Calculated properties

formula; space group; theory; result; expt.
ZrAl2B28; P1; r2SCAN; "average QTAIM atomic volume of Zr 13.3 Å^3; average QTAIM atomic volume of Al 5.0 Å^3; average QTAIM atomic volume of B 7.9 Å^3"; -
MgZn₁₇In; R3m, No. 160; r2SCAN; "average partial charge on magnesium by Bader partitioning 1.61 e; average partial charge on zinc by Bader partitioning -0.11 e; average partial charge on indium by Bader partitioning 0.21 e"; -
TiSi₂O₆; C2/c, No. 15; r2SCAN; "average QTAIM atomic volume of Ti 7.0 Å^3; average QTAIM atomic volume of Si 2.7 Å^3; average QTAIM atomic volume of O 15.3 Å^3"; -
K₃CrBrF₆; Pbam, No. 55; r2SCAN+U; "size of the Br NMR quadrupolar coupling CQ 3.13 MHz; max. NQR freq. (Br) 1.80 MHz"; -
Cs₃TeO₄F; P4̄3m, No. 215; HSE06; "calculated minimum direct energy gap 5.09 eV; calculated band gap with SOC 5.06 eV; calculated minimum direct band gap with spin-orbit coupling 5.06 eV"; -
AgCu2GeSe4; I-42m; r2SCAN; "4d orbital population per Ag atom (occupied states) 9.8; silver 4d band centre (filled states only, Fermi level at zero) -3.68 eV; 3d orbital population per Cu atom (occupied states) 9.7; copper 3d band centre (filled states only, Fermi level at zero) -2.09 eV; 4s orbital population per Ge atom (occupied states) 1.4; germanium 4s band centre (filled states only, Fermi level at zero) -9.74 eV"; -
MnSbSe₂Cl; C2/m, No. 12; r2SCAN+rVV10; cell volume per atom 24.6 Å³/atom; -
LaAgSb₂; P4/nmm, No. 129; r2SCAN+rVV10; density of states at the Fermi energy 0.17 per eV per atom; -
CsNi(SCN)3; P21/c; r2SCAN; cell volume per atom 21.2 Å³/atom; volume = 20.51 Å³/atom (15 K, diffraction)
ThIrAl; P6̄2m, No. 189; r2SCAN; "elastic modulus c11 183 GPa; elastic modulus c12 91.3 GPa; elastic modulus c13 121 GPa; elastic modulus c33 241 GPa; elastic modulus c44 61.1 GPa"; -
Sc₃Ga₂; I4/mcm, No. 140; r2SCAN; "ε2^inter(3 eV) 11; ε2^inter(5 eV) 8.7"; -
CrNi₂Pt₈; C2/m, No. 12; r2SCAN; formation energy -0.16 eV/atom; -
Y₈Ge₅As; I4̄, No. 82; r2SCAN; "shear modulus 42.6 GPa; Young's modulus of elasticity 107 GPa; ν 0.25; density 5.56 g/cm³; incompressibility K 72.5 GPa; universal elastic anisotropy (AU) 0.22"; -
Cs₃AtO₄; Imm2, No. 44; r2SCAN with spin–orbit coupling; "spin splitting of the valence band 7 meV; k-linear spin-splitting coefficient of the valence band 0.24 eV Å; spin splitting of the conduction band 76 meV"; -
Rb₂CuAuF₆; I4/mmm, No. 139; r2SCAN; "size of the spin moment per copper atom with spin-orbit interaction included 0.68 Bohr magnetons; size of the spin moment per gold atom with spin-orbit interaction included 0.43 Bohr magnetons"; -
Ba2ZnBi3; Pmm2; r2SCAN+rVV10; "ratio of absorption cross-section to particle volume for a small sphere suspended in water at wavelengths of 400 to 700 nm 13 μm²/μm³; ratio of absorption cross-section to particle volume for a small sphere suspended in water at wavelengths of 700 to 1350 nm 4.1 μm²/μm³"; -
HfZrRh₂Sb₂; R3m, No. 160; r2SCAN; energy separation between the two highest valence bands 0.00 eV; -
YPtF₇; P2₁/c, No. 14; r2SCAN; "average partial charge on yttrium by Bader partitioning 2.45 e; average partial charge on platinum by Bader partitioning 2.11 e; average partial charge on fluorine by Bader partitioning -0.65 e"; -
RbBa₂OsO₆; P2₁/c, No. 14; r2SCAN; "principal EFG component Vzz at the Rb site -3.62 ×10²¹ V/m²; quadrupole asymmetry parameter for rubidium 0.86; size of the Rb NMR quadrupolar coupling CQ 11.7 MHz; max. NQR freq. (Rb) 6.52 MHz; principal EFG component Vzz at the Ba site -9.86 ×10²¹ V/m²; quadrupole asymmetry parameter for barium 0.86"; -
Sc₂Co₃Al; R3̄m, No. 166; r2SCAN; calculated energy band gap 0.00 eV; -
La₈RhPt₂; C2/m, No. 12; r2SCAN; cell volume per atom 32.7 Å³/atom; -
KTlBr4; Pnna; r2SCAN+rVV10; "conduction-band density-of-states effective mass 0.44 m_e; conduction band effective density of states Nc at 300 K 7.4e+18 cm^-3; energy distance from the lowest conduction band to the next 0.11 eV; mh 3.5 m_e; hole DOS effective mass 4.6 m_e; effective DOS Nv (T = 300 K) 2.5e+20 cm^-3"; -
Y₂NiCu₂; C2/m, No. 12; r2SCAN; "hyperbolic spectral bandwidth Δ(ħω) 0.00 eV; avg. Im ε_inter for λ from 800 to 2500 nm 41"; -
Sc₂Rh₆C; Fm3̄m, No. 225; r2SCAN; formation energy -0.69 eV/atom; -